Calculated properties

When Co (P63/mmc) is measured, the volume is 11.08 Å³/atom (diffraction). At the PBEsol level, hcp Co (No. 194) shows a volume of 10.4 Å3/atom.